DFT results

WRb2Br6 [C2/m]; r²SCAN+U+rVV10; energy above hull: 0.0 meV/atom; density: 4.83 g/cm³
FeCu3K2F12 [P1]; r²SCAN+U; electrons per atom (filled shells, K 3p): 6.0; band centre from the valence band top (filled shells, K 3p): -11.20 eV; electrons per atom (filled shells, Cu 3d): 8.9; band centre from the valence band top (filled shells, Cu 3d): -3.64 eV; electrons per atom (filled shells, Fe 3d): 5.5; band centre from the valence band top (filled shells, Fe 3d): -5.73 eV
Sc8Ge3BiTe4 [R-3m]; r2SCAN meta-GGA; electrons per atom (filled shells, Sc 3d): 1.8; band centre from the Fermi level (filled shells, Sc 3d): -2.42 eV; electrons per atom (filled shells, Ge 4s): 1.5; band centre from the Fermi level (filled shells, Ge 4s): -8.45 eV; electrons per atom (filled shells, Ge 4p): 3.5; band centre from the Fermi level (filled shells, Ge 4p): -1.99 eV
Cs4PoO4 [P-1]; r²SCAN+rVV10; electrons per atom (filled shells, Cs 5p): 5.9; band centre from the valence band top (filled shells, Cs 5p): -8.53 eV; electrons per atom (filled shells, Po 6p): 2.0; band centre from the valence band top (filled shells, Po 6p): -4.01 eV; electrons per atom (filled shells, O 2p): 5.2; band centre from the valence band top (filled shells, O 2p): -1.92 eV
H3OCl [R3m]; r²SCAN+rVV10 shifted to the HSE06 gap; refractive index at long wavelengths: 1.60; electronic permittivity: 2.58; refractive index at 589 nm: 1.62; birefringence at long wavelengths: 0.104; birefringence at 589 nm: 0.107; Abbe number: 58
CoRbCs2F6 [Immm]; HSE06 hybrid DFT; calculated band gap: 4.17 eV
SnGaAu4Mg2 [R-3m]; r2SCAN meta-GGA; volume: 18.3 Å³/atom
InPt6Hf [P4/mmm]; r2SCAN meta-GGA; mean interband ε2 from 800 to 2500 nm: 25
PaCoON [P4/mmm]; HSE06 hybrid DFT; calculated band gap: 0.00 eV
LaPd8Pt4 [I4/mmm]; r2SCAN meta-GGA; mean Bader charge (La): 1.77 e; mean Bader charge (Pd): -0.06 e; mean Bader charge (Pt): -0.33 e
ThCs2Br4F2 [C2/m]; r²SCAN+rVV10; field gradient Vzz (F): -0.78 ×10²¹ V/m²; field gradient's asymmetry (F): 0.67
Th2Rb3CsTe6 [C2/m]; r²SCAN+rVV10; mean Bader charge (Cs): 0.72 e; mean Bader charge (Rb): 0.79 e; mean Bader charge (Th): 2.06 e; mean Bader charge (Te): -1.20 e
β-cuprous aluminum tetrachloride; r²SCAN+rVV10; electrons per atom (filled shells, Cu 3d): 9.9; band centre from the valence band top (filled shells, Cu 3d): -0.39 eV; electrons per atom (filled shells, Al 3p): 1.5; electrons per atom (filled shells, Cl 3p): 5.5; band centre from the valence band top (filled shells, Cl 3p): -4.12 eV
C22H12N6NiS4 [P-1]; r²SCAN+rVV10; magnetic moment: 0.00 μB/atom
CaPbHgO4 [P2/m]; r²SCAN shifted to the HSE06 gap; refractive index at 589 nm (along b): 2.51; refractive index at 589 nm (at 29° from a): 2.51; refractive index at 589 nm (at 29° from c): 2.68
Ni3Co4V2 [C2/m]; r2SCAN meta-GGA; magnetisation: 0.62 T; spin polarisation at Fermi level: -49 %
Hg2Na3 [P42/mnm]; r2SCAN meta-GGA; volume: 27.5 Å³/atom [lab value: volume = 27.57 Å³/atom (193 K, diffraction)]
HfPd2Bi [P4/mmm]; r2SCAN meta-GGA; states at Fermi level with spin-orbit coupling: 0.34 per eV per atom
CuPd2Cr [P4/mmm]; r2SCAN meta-GGA (remark: metallic, and in good metals electrons carry most of the heat); bulk over shear modulus: 2.69; longitudinal sound speed: 4.94 km/s; transverse sound speed: 2.46 km/s; mean sound speed: 2.76 km/s; Debye temperature: 341 K; minimum lattice thermal conductivity: 0.95 W/(m K)
RhCuK2Br6 [Fm-3m]; r²SCAN+rVV10; electron effective mass: 0.33 m_e
RuUB4 [Cmmm]; r2SCAN meta-GGA; volume: 10.2 Å³/atom
Cs2Ag2ZrSe4 [C222]; r²SCAN+rVV10; band centre from the valence band top (filled shells, Se 4p): -1.98 eV
AgRuY2 [P4/mmm]; r2SCAN meta-GGA; width of hyperbolic range: 0.00 eV; mean interband ε2 from 800 to 2500 nm: 26
Hg7O3Cl2 [Pbcm]; r²SCAN+SOC; valence spin splitting: 0.00 meV; valence spin splitting coefficient α: 0.00 eV Å; conduction spin splitting: 0.00 meV; conduction spin splitting coefficient α: 0.00 eV Å
Ni6SbAs [P4/mmm]; r2SCAN meta-GGA; states at the Fermi level: 0.88 per eV per atom
C4H5ON2I [P-1]; r²SCAN+rVV10; volume: 11.6 Å³/atom [lab value: volume = 12.42 Å³/atom (296 K, diffraction)]
NbFeS5 [P21/m]; r²SCAN+rVV10; log moment slope with log volume: -0.02; hydrostatic bulk modulus: 30.1 GPa
C18H21N [P-1]; r²SCAN+rVV10; electrons per atom (filled shells, C 2p): 2.9; band centre from the valence band top (filled shells, C 2p): -3.94 eV; electrons per atom (filled shells, H 1s): 0.7; band centre from the valence band top (filled shells, H 1s): -4.42 eV; electrons per atom (filled shells, N 2p): 3.5; band centre from the valence band top (filled shells, N 2p): -2.77 eV
InAu2MgSr [I-4m2]; r2SCAN meta-GGA; volume: 24.1 Å³/atom
Zn2Au2Y [I4/mmm]; r2SCAN meta-GGA; states at Fermi level with spin-orbit coupling: 0.43 per eV per atom
InAuSr3 [C2/m]; r2SCAN meta-GGA; permittivity at 633 nm (ε1): -7.2; permittivity at 633 nm (ε2): 11
In3Pd2La2 [C2/m]; r2SCAN meta-GGA; interband ε2 (0.5 eV): 59; interband ε2 (0.75 eV): 61; interband ε2 (1 eV): 39; interband ε2 (1.25 eV): 29; interband ε2 (1.5 eV): 27; interband ε2 (2 eV): 18